Simulation summary

InTe [C2/m], +1.5% biaxial strain in the (001) plane, other dimensions held by r2SCAN+D3(BJ) -> calculated energy gap 0.34 eV [experiment: unstrained InTe (I4/mcm): band gap = 0.22 eV (polycrystal, optical absorption)]